ordered CrI2.5Cl0.5, sheet by PBE => total magnetic moment per atom 0.75 Bohr magnetons per atom
LaCoSi (lanthanum cobalt silicide) (#129) by LDA => total magnetic moment per atom 0.09 Bohr magnetons per atom
L12 TiCo3, (111) surface plane, 8.2 Å film by r2SCAN (remark: doubtful) => total magnetic moment per atom 0.75 Bohr magnetons per atom
Mn3Sn intermetallic (#194) by PBEsol => total magnetic moment per atom 1.31 Bohr magnetons per atom
VNi3Te8 (vanadium nickel telluride) (#12) by r2SCAN+rVV10 => total magnetic moment per atom 0.18 Bohr magnetons per atom
iron platinum (#166), (11-20) surface plane, 4.0 Å film by PBEsol => total magnetic moment per atom 1.72 Bohr magnetons per atom
ZrFe6Si3Ge3 (#156) by LDA (remark: not the ground state) => total magnetic moment per atom 0.51 Bohr magnetons per atom
α-cobalt metal, (0001) surface plane, 12.1 Å film by LDA (VWN) => total magnetic moment per atom 1.64 Bohr magnetons per atom
rhombohedral BiFeO3 (R3c) by PBEsol (remark: not the ground state) => total magnetic moment per atom 0.80 Bohr magnetons per atom; vs measured: BiFeO3 (perovskite): saturation moment per atom = 0.01 μB (in a saturating field, 5 K, weak ferromagnetism of canted antiferromagnet, epitaxial film, SQUID magnetometry)
Fe3Ni2 intermetallic (#12), (001) surface plane, 16.5 Å film by r2SCAN+rVV10 => total magnetic moment per atom 1.98 Bohr magnetons per atom
FePtNi2 intermetallic (#47) by r2SCAN => total magnetic moment per atom 1.23 Bohr magnetons per atom
NiFe intermetallic (#187) by PBEsol => total magnetic moment per atom 1.54 Bohr magnetons per atom; vs measured: Fe0.5Ni0.5 (alloy, Fm-3m): saturation moment per atom = 1.65 μB (magnetisation)
Fe2CoNi intermetallic (#123), (110) surface plane, 8.1 Å film by LDA (remark: doubtful: the cells may differ in a second way, such as a distortion that only some of them made, so their differences needn't come from the stated change) => total magnetic moment per atom 1.90 Bohr magnetons per atom
iron palladium (#166), (11-20) surface plane, 6.7 Å film by PBE => total magnetic moment per atom 1.65 Bohr magnetons per atom
CrSeTe (#156) by r2SCAN => total magnetic moment per atom 0.82 Bohr magnetons per atom
FeCoNi2 intermetallic (#47) by PBEsol => total magnetic moment per atom 1.39 Bohr magnetons per atom
Fe2Co5 intermetallic, (100) film, about 8 Å thick ({310} on the underlying cubic axes), with Mn for the outermost Fe by RPBE => total magnetic moment per atom 2.19 Bohr magnetons per atom
TiMo3C2N2 (#156) by LDA => total magnetic moment per atom 0.00 Bohr magnetons per atom
Co3Cu intermetallic (#221), (111) surface plane, 8.2 Å film by PBE => total magnetic moment per atom 1.31 Bohr magnetons per atom
manganese monoarsenide (#62) by PBE => total magnetic moment per atom 0.85 Bohr magnetons per atom; vs measured: MnAs (hexagonal NiAs-type, P63/mmc): saturation moment per atom = 1.7 μB (single crystal, 0 K, magnetization)
BaCoNiAs2 (barium cobalt nickel arsenide) (#119), (100) surface plane, 4.0 Å film by PBE => total magnetic moment per atom 0.23 Bohr magnetons per atom
titanium(III) bromide (#148) by r2SCAN+rVV10 => total magnetic moment per atom 0.25 Bohr magnetons per atom
MnNbP2 (P-3m1), (10-10) surface, 5.7 Å film by PBE => total magnetic moment per atom 0.85 Bohr magnetons per atom
KNaMn2Fe2As4 (#35) by PBE => total magnetic moment per atom 0.62 Bohr magnetons per atom